Computed values

ZnSc2O4 (R3m, #160); MACE-MPA-0 (machine-learned potential); volume 12.2 Å³ per atom
BC8 Si; Tersoff (force field); volume 18.3 Å³ per atom; vs observed: volume 18.26 Å³/atom (diffraction)
Ba2ScGaO4F2 (I4/mmm); SevenNet-l3i5 (machine-learned potential); volume 14.1 Å³ per atom
Na5LiC6 (Imm2); r²SCAN+D3(BJ)-ATM; volume 16.4 Å³ per atom
hcp Zn (P63/mmc); MACE-MPA-0 (machine-learned potential); volume 15.2 Å³ per atom; vs observed: volume 15.21 Å³/atom (diffraction)
LaB6 (Pm-3m); DFT (PBEsol); volume 10.1 Å³ per atom; vs observed: volume 10.26 Å³/atom (diffraction)
Ge4TeS3 (Pm-3m); DFT (PBE); volume 22.2 Å³ per atom
ReO3-type AlF3; DFT (PBEsol); volume 11.7 Å³ per atom; vs observed: AlF3 (R-3c): volume 10.92 Å³/atom (diffraction)
CdI2-type MgI2 (P-3m1); DFT-LDA; volume 32.1 Å³ per atom; vs observed: volume 34.18 Å³/atom (150 K, diffraction)
MgCu2O3 (Pmmn, #59); MACE-MPA-0 (machine-learned potential); volume 10.4 Å³ per atom; vs observed: volume 9.94 Å³/atom (diffraction)
HfTaTiVSi8 (Cm, #8); DFT (PBEsol); volume 14.3 Å³ per atom
Sn3SiGe4 (P-43m, #215); DFT-LDA; volume 25.4 Å³ per atom
HfZrCN (R3m, #160); SevenNet-l3i5 (machine-learned potential); volume 12.4 Å³ per atom
MoPI (P63mc, #186); PBE+D3(BJ); volume 19.9 Å³ per atom
zinc-blende SiGe (F-43m); GFN1-xTB (tight binding); volume 23.1 Å³ per atom
Fe6CoNiB8 (Pm, #6); MACE-MPA-0 (machine-learned potential); volume 7.8 Å³ per atom
Y3ScSi6N8O6 (Cm, #8); DFT (PBEsol); volume 11.5 Å³ per atom
In5AlAs2Sb4 (Pm, #6); r2SCAN meta-GGA; volume 31.9 Å³ per atom
SrCa (P4/mmm, #123); DFT (PBE); volume 48.7 Å³ per atom
InSb; r2SCAN meta-GGA; volume 35.3 Å³ per atom; vs observed: volume 33.98 Å³/atom (diffraction)
W3O8 (Cmmm); DFT (PBE); volume 11.7 Å³ per atom
TiNbRu4Al2 (R-3m, #166); SevenNet-l3i5 (machine-learned potential); volume 14.6 Å³ per atom
Ag; r2SCAN meta-GGA; volume 17.3 Å³ per atom; vs observed: volume 17.05 Å³/atom (293 K, diffraction)
TiPtSi2 (Pmn21, #31); PET-MAD-S 1.6 (machine-learned potential); volume 15.5 Å³ per atom
W2MoN3 (P1, #1); DFT (PBE); volume 10.3 Å³ per atom
TiSiO4 (Pmn21); DFT (PBE); volume 9.4 Å³ per atom
NaNCO (Cm, #8); MACE-MPA-0+D3(BJ) (machine-learned potential); volume 14.3 Å³ per atom
HfSiO4 (I41/amd, #141); DFT (PBE); volume 11.1 Å³ per atom; vs observed: volume 10.73 Å³/atom (diffraction)
Ni; DFT (PBEsol); volume 10.4 Å³ per atom; vs observed: volume 10.94 Å³/atom (diffraction)
Rb2Sn2O3 (R-3m, #166); DFT-LDA; volume 21.6 Å³ per atom; vs observed: volume 23.07 Å³/atom (diffraction)
W; spline MEAM (force field); volume 16.2 Å³ per atom; vs observed: volume 15.85 Å³/atom (diffraction)
Li2CdGeO4 (Pmn21); MACE-MPA-0 (machine-learned potential); volume 12.3 Å³ per atom; vs observed: volume 11.65 Å³/atom (diffraction)